- SrLaPd2 (space group P4/mmm): r2SCAN+SOC ΔE_f -0.7 eV/atom
- CaSWO6 (space group P3): RPA@r2SCAN (remark: doubtful: it includes the strain energy of another functional's geometry) ΔE_f -2.1 eV/atom
- MgHfZn (space group P4/nmm): BLYP ΔE_f -0.2 eV/atom
- V4MoAl (space group P4/mmm): LDA ΔE_f -0.1 eV/atom
- RbICl2 (space group R-3m): PET-OMat-S (machine-learned potential) ΔE_f -1.3 eV/atom [experimental value: RbICl2 (Pnma): formation enthalpy = -491.3 kJ/mol (powder, reaction calorimetry with aqueous silver nitrate)]
- CoCrN2 (space group P63mc): LDA (remark: doubtful: it includes the strain energy of another functional's geometry) ΔE_f -0.7 eV/atom
- LaPd2Ag3 (space group P6/mmm): HSE06 ΔE_f -0.5 eV/atom
- AgInC4N4 (space group P-43m): r2SCAN ΔE_f 0.4 eV/atom
- K4Sr4AsPBi2 (space group I4mm): r2SCAN+SOC ΔE_f -0.9 eV/atom
- ScSbSe (space group I4/mmm): optB88-vdW ΔE_f -1.0 eV/atom
- langasite-type Ca3Al3Si2TaO14: SevenNet-0 (machine-learned potential) ΔE_f -3.1 eV/atom
- Na2LaBiSe4 (space group P2/m): r2SCAN+D4 (remark: doubtful: it includes the strain energy of another functional's geometry) ΔE_f -1.4 eV/atom